compound & space group & case & functional & remark & result & observed \\
\hline
SiGe & Pmma, #51 & -1% biaxial strain in the (010) plane & DFT-PBEsol & - & a-axis length 3.888 Å; unit cell dimension b 3.957 Å; unit-cell edge length c 5.492 Å; mass density 3.958 g cm⁻³; average nearest-neighbor distance 2.376 Å; distance from germanium to the closest atom in its first coordination shell 2.401 Å & - \\
NbTi$_5$C$_2$N$_2$ & C2, #5 & - & DFT-r2SCAN & - & a-axis length 9.107 Å; unit cell dimension b 5.290 Å; unit-cell edge length c 5.761 Å; mass density 5.424 g cm⁻³; average nearest-neighbor distance 2.100 Å; angle between the a and c axes of the conventional cell 122.0 deg & - \\
CdZnW$_2$O$_8$ & P2, #3 & - & mBJ & doubtful & hole effective mass (harmonic mean over directions) 1.281 m_e & - \\
Rh$_6$B$_2$Sn$_5$ & P-62m, #189 & +0.8% uniaxial strain along [11-20] & DFT-PBEsol & - & mean atomic volume 16 Å3/atom & unstrained Rh6B2Sn5 (P-62m): volume 15.92 Å³/atom (diffraction) \\
ReS4V & P-6m2, no. 187 & - & r2SCAN+rVV10 & - & electronic DOS in a window of about ±0.2 eV centered on the Fermi energy 0.892 states/eV per atom & - \\
In$_4$BrClI$_2$ & Cm, #8 & - & DFT-PBEsol & - & mean atomic volume 32 Å3/atom & - \\
PdNi$_3$Ge$_2$Si$_2$ & Pm, #6 & - & PET-OMat-S (machine-learned potential) & - & heat of formation -0.4 eV atom⁻¹ & - \\
MgO & Fm-3m & +4.5% biaxial strain in the (111) plane & PET-OMat-S+D3(BJ) (machine-learned potential) & - & mean atomic volume 10 Å3/atom & unstrained MgO (Fm-3m): volume 9.34 Å³/atom (300 K, diffraction) \\